formula & symmetry & system & experiment & method & remark & result \\
\hline
In$_2$GaP$_3$ & P3m1 & +2% biaxial strain in the (0001) plane, other dimensions held & - & PBEsol+D3 & - & theoretical smallest direct gap 0.261 eV \\
Ge$_2$BiGaTe$_5$ & P3m1 & - & - & LDA & - & volume 27.5 Å³ per atom \\
ZrMnAuIn & P4mm & +3% biaxial strain in the (110) plane, other dimensions held & - & PBE & - & mean distance to the nearest neighbour 2.905 Å; shortest distance from In to its first shell of neighbours 2.975 Å; longest distance from In to its first shell of neighbours 3.513 Å \\
CdZn$_2$ & P6/mmm & - & - & PET-OMAD-S (machine-learned potential) & - & lowest optical phonon at the zone centre (negative if imaginary) 42.43 cm⁻¹ \\
Pb$_3$ZrTi$_2$O$_9$ & Cm & +1% biaxial strain in the (001) plane & - & PBEsol & - & volume 13.3 Å³ per atom \\
MgZnO$_2$ & P3m1 & P3m1 order with 17% unlike pairs & - & MACE-MPA-0 (machine-learned potential) & - & volume 12.3 Å³ per atom \\
Ba$_2$OTe & R-3m & - & Ba2OTe (P4/nmm): optical gap 3.0 eV (approximate value) & GW (G0W0@PBE) & - & theoretical smallest direct gap 2.623 eV \\
Sr2Cu3O4Cl2 & I4/mmm & - & ordered moment 0.8 μB (single crystal, for Cu, 10 K, neutron diffraction) & PBEsol & - & density of states within about 0.4 eV of the Fermi level 0.241 states/eV per atom; spin polarisation near the Fermi level 8.15 %; largest spin moment on one atom 0.461 μB \\
Rb2NiF6 & Fm-3m & - & - & PBEsol & - & formation energy -2.22 eV per atom \\
monoclinic InGaO$_3$ & - & +4.5% biaxial strain in the (010) plane & unstrained InGaO3 (β-Ga2O3 type, C2/m): band gap 3.3 eV (approximate) & PBEsol & - & theoretical smallest direct gap 1.335 eV \\
FePt$_2$Li & P4/mmm & - & - & PBE & not the ground state & density of states within about 0.2 eV of the Fermi level 0.729 states/eV per atom; mean Fermi velocity 3.666 10⁵ m/s; spin polarisation near the Fermi level -53.27 %; largest spin moment on one atom 3.072 μB \\
quartz (SiO$_2$) & P3$_2$21 & +2% biaxial strain in the (0001) plane & unstrained SiO2 (P42/mnm): optical gap 8.75 eV (single crystal, 290 K, optical absorption threshold) & GW (G0W0@PBE) & - & theoretical smallest direct gap 8.971 eV \\
Al$_4$Hf$_3$C$_6$ & R-3m & +1.5% biaxial strain in the (0001) plane, other dimensions held & - & PBEsol & - & theoretical band gap 0.00 eV \\
PbSiCSn & P3m1 & - & - & PET-OMat-S (machine-learned potential) & without LO-TO splitting & highest zone-center phonon 758 cm⁻¹ \\
InAlPSb & R3m & - & - & PBEsol & - & volume 27.0 Å³ per atom \\
MgLa2TiO6 & P21/c & at 3 GPa & - & PBE & - & theoretical band gap 3.25 eV \\
LaYSb$_2$ & P4/mmm & - & - & PET-MAD-S 1.6 (machine-learned potential) & without LO-TO splitting & highest zone-center phonon 148 cm⁻¹ \\
Si$_2$GeO$_6$ & C222 & +2% biaxial strain in the (001) plane, other dimensions held & - & PBE+D3(BJ) & doubtful & hole mass (harmonic mean over directions) 2.708 m_e \\
Mo$_5$B$_2$Si (T2) & - & +1.2% biaxial strain in the (001) plane & unstrained Mo5B2Si (I4/mcm): volume 12.46 Å³/atom (diffraction) & r2SCAN & - & volume 12.7 Å³ per atom \\
TaZr$_5$C$_4$Si$_2$ & P-3m1 & - & - & PBE+SOC & - & density of states within about 0.4 eV of the Fermi level 0.281 states/eV per atom \\
SrAgNiAs2 & I-4m2 & +2% biaxial strain in the (001) plane & - & MACE-MPA-0 (machine-learned potential) & - & lowest optical phonon at the zone centre (negative if imaginary) -48.55 cm⁻¹ \\
As2Te3 & - & sheet, +1.2% biaxial strain in its plane & - & GLLB-SC & - & electron effective mass 0.11 electron masses \\
BaPbSn2O6 & P4/nbm & - & - & PBE & - & formation energy -1.77 eV per atom \\
VFeC & P3m1 & at 2 GPa & - & PBEsol & - & lattice constant a 2.853 Å; lattice constant c 4.137 Å; density 6.762 g/cm³; mean distance to the nearest neighbour 1.924 Å; shortest distance from V to its first shell of neighbours 1.994 Å; longest distance from V to its first shell of neighbours 1.994 Å \\
SbFeO3 & R3c & +1.5% shear strain between [11-20] and [0001] & - & PBEsol & - & mean distance to the nearest neighbour 1.952 Å; shortest distance from O to its first shell of neighbours 1.918 Å; longest distance from O to its first shell of neighbours 2.168 Å \\
rock-salt TiN & Fm-3m & -1% uniaxial strain along [110] & unstrained TiN (Fm-3m): volume 9.51 Å³/atom (diffraction) & PET-OMAD-S (machine-learned potential) & - & volume 9.2 Å³ per atom \\
ScBiO3 & R3c & - & - & HSEsol & - & theoretical smallest direct gap 4.322 eV \\
Pt$_3$In & Pm-3m & on the lattice of Pt3Ag & - & PBE & - & mean Fermi velocity 4.190 10⁵ m/s \\
cubic Rb$_2$Se & - & +2.4% biaxial strain in the (110) plane & - & PBE & - & energy relative to the unstrained cell 3.533 meV/atom; mean in-plane stress, positive in tension 0.533 GPa \\
Ni$_5$Ge$_2$Si$_3$ & C2/m & - & - & LDA & - & density of states within about 0.2 eV of the Fermi level 0.469 states/eV per atom \\
Zn$_7$S$_4$Se$_3$ & R3m & - & - & Stillinger-Weber (force field) & without LO-TO splitting & highest zone-center phonon 462 cm⁻¹ \\
Ru$_5$Si$_3$ & Pbam & - & - & PBEsol & - & theoretical band gap 0.00 eV \\